formula; space group; system; functional; remark; net magnetic moment [μB per atom]; lab value
MnZn(110); No. 221; t_film = 8.3 Å; PBEsol; -; 1.6; -
MnFe5(100); No. 12; t_film = 3.4 Å; PBEsol; -; 2.5; -
ScFeCl6; No. 146; 2D sheet, N = 2 layers; PBEsol; -; 0.6; -
Co2FeSi(110); No. 225; t_film = 7.8 Å; PBE; -; 1.2; -
D022 CrNi3(100); -; t_film = 3.5 Å; PBEsol; not the ground state; 0.6; -
MnFePdNi; P4mm; (110) surface, 3.8 Å film; PBEsol; -; 2.0; -
MnReSb8; P1; -; r2SCAN; -; 0.2; -
face-centered cubic Co; -; -; WC; -; 1.6; saturation moment per atom = 1.7 μB (fcc, bulk phase value)
PdNi2(11-20); No. 164; t_film = 5.3 Å; PBE; -; 0.6; -
CrMnTe2; No. 160; -; PBE; -; 2.2; -
V3MoO6; No. 146; -; PBEsol; -; 0.3; -
MnNbP2; No. 164; -; PBE; -; 0.5; -
MnFeP2; No. 31; -; r2SCAN; -; 0.4; -
Mn3Ti2NbP6; No. 162; -; PBE; -; 0.6; -
L10 MnGa(110); -; t_film = 7.7 Å; r2SCAN; -; 1.6; -
B1 FeO; -; -; LDA; -; 2.0; -
NaMnP; P4/nmm; (100) surface, 7.4 Å film; PBEsol; -; 0.7; -
HfTa2TiO8; Cmm2; -; optB88-vdW+U; -; 0.2; -
RuCoGeSi; P21; (100) surface, 9.2 Å film; PBEsol; -; 0.0; -
fct CoPt; -; -; PBEsol; -; 1.1; net moment = 1.2 μB/atom
Ru3Co; C2/m; (001) surface, 9.1 Å film; LDA; -; 0.2; -
MgFeF4; Cmmm; (010) surface, 6.8 Å film; PBEsol; -; 0.7; -
CuCrBr4; No. 10; -; optB88-vdW; -; 0.5; -
Cu3Au-type Ni3Mn(111); -; t_film = 6.1 Å; PBE; -; 1.3; -